Computed values

Y3Al2 (P42/mnm), (100) surface, 16.5 Å film by DFT-PBE => work function 3.2 eV
CoIr2 (P-3m1), (0001) surface, 19.1 Å film by RPBE (remark: doubtful: it includes the strain energy of another functional's geometry) => surface formation energy 1.6 J m-2
InBAs2 (P3m1, trigonal) by DFT (LDA) => density of states N(E) averaged over approximately EF ± 0.4 eV 0.190 states/eV per atom
InScYN3 (P3m1, trigonal), (11-20) face, 8.4 Å thin film by DFT-HSE06 => electron affinity χ 2.4 eV
CsRbAg4I6 (Amm2) by PET-OMAD-S (machine-learned potential) => shear sound speed (polycrystalline) 0.989 km s⁻¹, ΘD (elastic) 97.64 K
CoRuSi4 (C2/m, monoclinic), (110) face, 3.6 Å thin film by DFT-PBEsol => work function 4.7 eV
AlMn2Sb, film with its surfaces parallel to the (100) planes, thickness t ≈ 10 Å (ordered-cell indices) by DFT-PBE => lattice parameter along the a axis 4.944 Å, b 4.992 Å, average nearest-neighbor distance ⟨dNN⟩ 2.557 Å, distance between the outermost atomic planes 8.871 Å
LiCs2Cl3 (Cmcm, orthorhombic) by DFT-PBE => formation energy per atom -1.9 eV per atom
Sn2Ge3Si7 (P3m1), neutral Ge vacancy (site 2 of 3), 36-atom cell, from the pure elements by DFT-r2SCAN => E_form 3.7 eV
cubic GaV4S8, (001) face, 9.6 Å thin film by DFT-r2SCAN => net spin moment 0.4 μB per atom
In2O3 (Pbcn), (010) surface, 5.5 Å film by DFT-PBEsol => ionization energy 6.3 eV [measured: In2O3 (Ia-3): ionisation energy 8.15 eV]
rock-salt cadmium sulphide (Fm-3m, cubic), (001) face, 16.2 Å thin film by SCAN => electron affinity χ 4.7 eV [measured: CdS (P63mc): electron affinity 4.5 eV (n-type)]
ordered YSc0.5In0.5N2 (C2/m, monoclinic), (010) face, 8.4 Å thin film by HSE03 => computed E_gap 1.1 eV
SnHf3S6Se2, 2D slab by SCAN => ionization energy 6.5 eV
CuSrBaO3 (Imm2, orthorhombic) by DFT-PBE => V/N 16 Å^3/atom
hcp silver (P63/mmc, hexagonal), (0001) face, 11.8 Å thin film by DFT-PBEsol => density of states N(E) averaged over approximately EF ± 0.2 eV 0.291 states/eV per atom
ordered Cd0.5Hg0.5Te (P-4m2, tetragonal), Te_Hg^× defect, 32 atoms/cell by DFT-PBE => average outward displacement of the defect's nearest neighbors 0.139 Å, greatest distance moved by any host atom 0.309 Å
AuMn (Pm-3m), neutral Mn vacancy, 32-atom cell by DFT-PBEsol => density of states N(E) averaged over approximately EF ± 0.4 eV 0.597 states/eV per atom, spin polarisation of the electronic states near the Fermi level -1.02 %, net magnetic moment of the simulation cell (spin only) 3.972 μ_B, maximum site-projected spin moment 3.889 μ_B
ZrHf2CN2 (P-3m1, trigonal), (10-10) face, 8.4 Å thin film by DFT-PBEsol => computed E_gap 0.0 eV
ordered SrHf0.5Zr0.5N2 (C2/m, monoclinic) by DFT-PBEsol => lattice parameter along the a axis 11.90 Å, b 3.334 Å, unit-cell edge length c 5.775 Å, density 7.362 g/cm3, average nearest-neighbor distance ⟨dNN⟩ 2.335 Å, lattice angle β of the conventional cell 99.31 °
TaNbC2 (R-3m), B substituting for C, 1 in 14 by DFT-r2SCAN => density of states N(E) averaged over approximately EF ± 0.4 eV 0.315 states/eV per atom
zirconium ditelluride (P-3m1, trigonal), 2D slab, 3 ML by PBE+D3(BJ) => cleavage energy Ecl 0.6 J m-2
Ge3Si (P3m1) by DFT-PBE => lattice parameter along the a axis 4.014 Å, unit-cell edge length c 13.15 Å
manganese disulfide (Fd-3m, cubic) by DFT (LDA) => computed E_gap 0.0 eV [measured: MnS2 (Pa-3): band gap 2.0 eV (approximate value quoted from Zhou et al.)]
auricupride (AuCu3), Au_Cu^× defect, in the gold-rich limit, using a cell of 32 atoms by PET-OMat-S (machine-learned potential) => E_form 0.1 eV
Pt2Si3 (P63/mmc), Pd substituting for Pt, 1 in 12 by DFT-r2SCAN => substitution energy E_sub 0.7 eV
ditantalum nitride (I41/amd, tetragonal), (110) face, 4.6 Å thin film by DFT-PBEsol => surface formation energy 3.2 J m-2
ruthenium (Fm-3m, cubic), (110) face, 8.1 Å thin film by DFT-PBEsol => density of states N(E) averaged over approximately EF ± 0.2 eV 1.248 states/eV per atom
BaH2 (Pnma), (001) surface, 7.8 Å film by DFT-PBEsol => computed E_gap 2.5 eV
MgZnO2 (R-3m), neutral Mg vacancy, 28-atom cell by DFT-PBEsol (remark: doubtful: the moment doesn't fit the electron count, so bands are partly filled on this k-mesh) => net magnetic moment of the simulation cell (spin only) 1.693 μ_B, maximum site-projected spin moment 0.135 μ_B
beta-NaFeO2-type magnesium silicon nitride, B_Si defect, dopant: B, 25% by DFT-PBE => lattice parameter along the a axis 5.241 Å, b 6.433 Å, unit-cell edge length c 4.947 Å, ⟨d⟩ from the doped site to its 4 NNs 1.606 Å, relative change in volume per atom -4.023 %
LaOBiS2 (P4/nmm, tetragonal), 2D slab, 2 ML by PBE+D3(BJ) => cleavage energy Ecl 0.7 J m-2